{"formula": "loss of one H atom from adsorbed CH3CHC to the Ru(10-15) surface, leaving CH2CHC* and H*", "xc": "optB88-vdW//rev-vdW-DF2", "remark": "not checked against measurements", "ΔEr (each adsorbed species calculated separately) [eV]": -0.55}
{"formula": "gaseous CoHI(CO)2(NO)", "xc": "ωB97X-D3(BJ)", "remark": "spin-contaminated", "total dipole moment [D]": 3.54}
{"formula": "(Mg, Ta)-codoped w-GaN with Mg on 33.3% and Ta on 16.7% of cation sites", "case": "zero external stress, single Ga24Mg16Ta8N48 SQS cell, concerted ferroelectric switching via layered hexagonal geometry", "xc": "LDA", "remark": "not checked against measurements", "polarization switching barrier [meV per formula unit]": 93.9, "E_reversed − E_initial (dopants fixed in place) [meV per formula unit]": -8.8, "Ps along c (ΔP/2) [μC cm⁻²]": 119.2}
{"formula": "hydroxylated anatase TiO2(001) at a terminal OH coverage of 4.7 nm⁻²", "case": "C atom (in C3H9Si; bonded to 3 H and Si; one of 3 alike) of the adsorbed product of the step O-H* + SiMe3(NMe2) → O-SiMe3* + HNMe2, surface coverage 0.78 nm⁻²", "xc": "PBEsol ΔSCF on r2SCAN+rVV10 geometries", "remark": "not checked against measurements; the real surface's full reconstruction is left out; the product may have lower forms", "XPS chemical shift of C 1s with respect to C bonded to 3 H and one Si in gaseous (dimethylamino)trimethylsilane [eV]": -0.56}
{"formula": "the aqueous equilibrium [As(OH)2(H2O)]⁺ ⇌ [As(OH)3] + H⁺", "xc": "ωB97M-V/SMD//B3LYP-D4 with 12 explicit outer waters", "remark": "this method missed its lab check; the method's mean absolute error on like measurements is 1.6 log units; a structure keeps a stray imaginary mode", "−log₁₀ Ka (T = 25 °C)": -1.7, "standard Gibbs free energy of reaction at 25 °C [kJ/mol]": -9.9}
{"formula": "clean (010) face of orthorhombic NiSi (Pnma, shortest axis b)", "case": "Si atom (in F3Si; bonded to 3 F, and to Si of the surface) of reacted SiF4 (split into F3Si (on Si) and F (on Si)), surface coverage 0.89 nm⁻²", "xc": "r2SCAN ΔSCF on r2SCAN+rVV10 geometries", "remark": "not checked against measurements; the thin slab distorts; the surface is metastable, as it has a lower form; other products may be lower", "EB(Si 2p3/2) + Φ(adsorbate-free surface) − EB(Si 2p3/2 of Si bonded to 4 F in gas-phase SiF4) [eV]": -4.86, "initial-state contribution to ΔCEBE(Si 2p3/2) w.r.t. Si bonded to 4 F in an isolated SiF4 molecule, with the work function φ of the adsorbate-free slab added [eV]": -1.37, "screening contribution to the Si 2p3/2 binding energy shift with respect to Si bound to 4 F in gaseous SiF4, with the work function of the adsorbate-free surface added [eV]": -3.49}
{"formula": "amorphous indium gallium zinc oxide with an atomic ratio of In:Ga:Zn = 1:1:2", "case": "O atom (bonded to 2 In and 1 Zn; 3.49 Å from the defect) at an O vacancy holding one H (charge -1; as H on metal; the missing O was bonded to 1 In, 1 Ga and 2 Zn; nearest metals In at 1.7 Å, In at 2.1 Å, Zn at 2.2 Å, Ga at 2.7 Å and Zn at 3.2 Å)", "xc": "HSE06 on r2SCAN geometries", "remark": "such values missed their lab check; a learned potential made the glass; metals trap two of the electrons, and in HSE06 such forms are almost never as stable as charge +1; includes a lasting rearrangement of the glass", "¹⁷O C_Q [MHz]": 2.86}
{"formula": "Si2ON2", "sg": "Cmc21", "case": "C on N's site", "xc": "DD-RSH-CAM", "remark": "the carriers may be the host's own; a charge may not be stable; this method missed its lab check", "upper limit of the stable charge-state range [e]": 1}
{"formula": "(0001)-oriented graphite", "case": "one impact of a neutral 56 eV Ar atom, incident along the normal, aimed at a point 0.1 Å from the highest C atom, on a line that passes 0.10 Å from C at the top and 1.36 Å from C at the top, slab at 0 K, depths below the host's highest atom, negative above it", "xc": "r2SCAN molecular dynamics", "remark": "the total energy wasn't well conserved; one trajectory, not a mean", "kinetic energy of the target slab 0.8 fs into the simulation [eV]": 0.00, "kinetic energy of the target slab 4.7 fs into the simulation [eV]": 0.00, "kinetic energy of the target slab 8.7 fs into the simulation [eV]": 0.03, "kinetic energy of the target slab 12.9 fs into the simulation [eV]": 0.74, "kinetic energy of the target slab 16.7 fs into the simulation [eV]": 7.71, "kinetic energy of the target slab 18.7 fs into the simulation [eV]": 17.92}
{"formula": "Ge–Si hydrolysis (cluster: Ge(SiH3)3-SiH3, model for: SiGe, reagent and solvent: water)", "case": "adduct-free direct route in pure H₂O, 3 explicit waters in addition to the reactants", "xc": "B3LYP-D4/C-PCM", "remark": "this method missed its lab check; ωB97M-V's barriers for Ge and SiGe are far above those from measured etch rates", "increase in Gibbs energy at 25 °C across the pair of points setting the barrier in ωB97M-V [kJ/mol]": 217.9}
{"formula": "gas-phase dissociative ionization e⁻ + RhCp(CO)(NCMe) → RhCp(CO) + MeCN⁺ + 2 e⁻", "case": "NCMe: acetonitrile", "xc": "r2SCAN-D4//ωB97X-D3(BJ)", "remark": "not checked against measurements; a ground state's spin is unsure", "thermodynamic threshold energy at 0 K [eV]": 13.19}
{"formula": "the reaction CH3CH2CH3* → CH3CH2CH2* + H* on Al/Ni-terminated NiAl(110)", "xc": "rev-vdW-DF2", "d(C–H) at the transition state for the bond being cleaved [Å]": 1.68, "magnitude of the imaginary vibrational wavenumber at the saddle point, slab kept rigid [cm⁻¹]": 953, "net adsorbate charge at the transition state from Bader analysis [e]": -0.26, "ZPE correction to Ea,fwd [eV]": -0.16}
{"formula": "hafnium oxide", "sg": "Pca21", "case": "calcium on the hafnium site (Ca_Hf)", "xc": "HSE06", "r_min(Ca–O), charge state q = 0 [Å]": 2.12, "Ca off-site displacement, q = 0 [Å]": 0.24, "r_min(Ca–O), charge state q = -2 [Å]": 2.18, "Ca off-site displacement, q = -2 [Å]": 0.06}
{"formula": "perovskite SrTiO3 with 1 Zn for Sr in 8 formula units", "case": "stress-free, space group Amm2", "xc": "PBEsol", "remark": "not checked against measurements", "lowest optical phonon frequency at q = 0 (40-atom cell, no non-analytic correction) [cm⁻¹]": 44, "highest Γ-point optical phonon frequency (40-atom cell, without LO-TO splitting) [cm⁻¹]": 818}
{"formula": "transition state of the gas-phase reaction MoOF4 + Si(NH2)(OSiH3)3 → Mo(NHSi(OSiH3)3)(OH)F4", "case": "singlet path; second reactant: a molecular model of an amino group on oxide; surface modeled: silicon oxynitride", "xc": "ωB97X-D3(BJ)", "absolute value of the imaginary frequency [cm⁻¹]": 1306, "overall charge on the first reactant's atoms by Hirshfeld (stockholder) partitioning [e]": 0.03}
{"formula": "amorphous indium gallium zinc oxide with an atomic ratio of In:Ga:Zn = 1:3:2", "case": "Ga atom (bonded to 4 O; 3.59 Å from the defect) at interstitial H (charge +1; as a hydroxyl; nearest metals Ga at 2.3 Å, Zn at 2.4 Å, Ga at 3.3 Å, Zn at 3.3 Å and Zn at 3.4 Å)", "xc": "r2SCAN", "remark": "such values missed their lab check; a learned potential made the glass", "⁷¹Ga quadrupole coupling C_Q (eQV_zz/h) [MHz]": -12.8, "asymmetry parameter η of the electric field gradient tensor": 0.74}
{"formula": "gas-phase dissociation ZnEt(NCO) → ZnEt + NCO", "xc": "r2SCAN-D4//ωB97X-D3(BJ)", "remark": "not checked against measurements", "bond strength (BDE, 0 K) [eV]": 4.40}
{"formula": "MgO(100) surface, no adsorbates or surface termination groups", "case": "reaction HfCl4 → HfCl3* + Cl* (dissociative adsorption), lateral cell area of 1.41 nm²", "xc": "RPBE//r2SCAN+rVV10", "remark": "not checked against measurements", "adsorption energy of the reactant before it reacts (negative values mean binding) [eV]": -0.81}
{"formula": "OH-containing amorphous SiO2 (OH/Si molar ratio 1/6, cell composition Si36O75H6)", "case": "reaction Si-O + H2 → Si-H + H-O of one molecule with one Si-O bond, attack on Si bonded to 4 O, cleaving one typical 1.61 Å bond to O that bridges 2 Si at 134°", "xc": "r2SCAN+rVV10", "remark": "barely checked against measurements; the glass is a bond-switching model; probably about 0.2 eV too low, to judge by coupled cluster on molecules", "transition-state energy relative to the gas-phase molecule and pristine glass [eV]": 2.64, "E_act with respect to the molecule's most favorable state next to the bond [eV]": 2.74}
{"formula": "rutile MgF2", "sg": "P42/mnm", "case": "Si on Mg's site", "xc": "r2SCAN", "silicon Bader net charge at a total defect charge of +2 [e]": 3.43, "silicon Bader net charge at a total defect charge of 0 [e]": 1.70}
{"formula": "initially bare Ge(100), with buckled dimers (p(2×2)), after adsorbing 3.1 F per nm²", "case": "reaction HF(g) → F(surface) + 1/2 H2(g), 1.28 nm² cell", "xc": "HSE06//r2SCAN+rVV10", "remark": "r2SCAN+rVV10 missed its lab check on metals", "average ΔE of reaction over the coverage range from zero to the present coverage [eV]": -0.77}
{"formula": "Cu80Si20 as a non-crystalline solid", "case": "generated by melt quenching", "xc": "LDA on PBEsol geometries", "remark": "a learned potential made the glass", "density of states at the Fermi level [states/(eV atom)]": 0.25}
{"formula": "perovskite SrTiO3 with 1 Zn for Ti and 1 O vacancy in 8 formula units", "case": "lowest arrangement found, stress-free, space group P1, pseudocubic axes a ≤ b ≤ c", "xc": "PBEsol on r2SCAN+rVV10 geometries", "remark": "this method missed its lab check; its symmetry isn't settled", "electronic contribution to the permittivity along a": 5.75, "ε∞ along b": 5.83, "c-axis electronic dielectric constant": 5.86}
{"formula": "wurtzite GaN containing 16.7 at.% gadolinium relative to total cations", "case": "(0001) film, -1% biaxial strain, Ga40Gd8N48 SQS cell, homogeneous polarization switching via the h-BN-like structure", "xc": "r2SCAN+rVV10", "Ps along c (ΔP/2) [μC cm⁻²]": 125.4, "mean anion displacement between the two polarization states, relative to the cations [Å]": 1.296, "effective charge per anion over the polarization reversal path [e]": -2.95}
{"formula": "gaseous Ni(CO)2(PMe3)", "case": "name: dicarbonyl(trimethylphosphine)nickel", "xc": "ωB97M-V//ωB97X-D3(BJ)", "C(2p) character of the attached electron's orbital at the anion's equilibrium geometry [%]": 54, "O(2p) character of the attached electron's orbital at the anion's equilibrium geometry [%]": 18, "P(3p) character of the attached electron's orbital at the anion's equilibrium geometry [%]": 8, "proportion of the additional electron's orbital in the relaxed negative ion not described by the free atoms' occupied shells [%]": 17, "r_rms of the extra electron's orbital in the relaxed anion [Å]": 2.5}
{"formula": "HfAl2O5 with an amorphous structure", "case": "one He atom", "xc": "r2SCAN on r2SCAN+rVV10 geometries", "remark": "not checked against measurements; a learned potential made the glass", "median permeation barrier over 5 cells (highest point on the lowest-barrier path through the glass, relative to the free gas) [eV]": 1.67, "migration barrier from the lowest-energy site to the highest saddle point on the most favorable path through the glass, median across 5 simulation cells [eV]": 1.32}
{"formula": "NbRuB", "sg": "Pmma", "case": "lattice constants b < c < a", "xc": "r2SCAN", "unit cell dimension a [Å]": 10.909, "b lattice parameter [Å]": 3.148, "unit-cell parameter c [Å]": 6.371, "experimental value": "a = 10.87, b = 3.173, c = 6.35 Å (X-ray diffraction, on the paper's own axes)"}
{"formula": "Si vacancy near the interface of SiO2 on 4H-SiC(11-20)", "case": "6.8 Å into the 4H-SiC from interface 2, at a site bonded to 4 C, Fermi level at the VBM of 4H-SiC, against Si", "xc": "r2SCAN", "remark": "one site in one model; not checked against measurements", "defect formation energy in charge state -1 [eV]": 8.55, "defect formation energy in charge state -2 [eV]": 10.63, "defect formation energy in charge state -3 [eV]": 12.98, "defect formation energy in charge state -4 [eV]": 15.83}
{"formula": "two-atom system of uncharged C and Cr in free space", "case": "lowest state found, E(AB) − E(A) − E(B)", "xc": "scalar-relativistic ωB97M-V", "remark": "not checked against measurements", "E_int at R = 0.8 Å [eV]": 54.70, "E_int at R = 0.9 Å [eV]": 28.93, "E_int at R = 1 Å [eV]": 14.60, "E_int at R = 1.1 Å [eV]": 6.496, "E_int at R = 1.2 Å [eV]": 1.849, "E_int at R = 1.3 Å [eV]": -0.734}
{"formula": "Ni5Al3", "sg": "Cmmm", "xc": "rev-vdW-DF2", "average volume per atom [Å^3/atom]": 11.6}
{"formula": "the gas-phase dissociation AlBrI⁺ → AlBr⁺ + I", "xc": "ωB97M-V//ωB97X-D3(BJ)", "remark": "not checked against measurements", "ΔE of dissociation at 0 K [eV]": 3.16}
{"formula": "the intermediate in the aqueous oxidation of the Si-Ge bond of Si(GeH3)2F-GeH3 (a cluster model of SiGe) by HO2⁻", "case": "3 further explicit waters, etchant at 1 mol/L, multistep oxidation; at this point: adduct", "xc": "B3LYP-D4/C-PCM", "Si(central)–Ge(leaving) bond length [Å]": 2.403, "length of the new Si-O bond [Å]": 1.872, "angle between the newly formed bond and the leaving-group bond [degrees]": 93}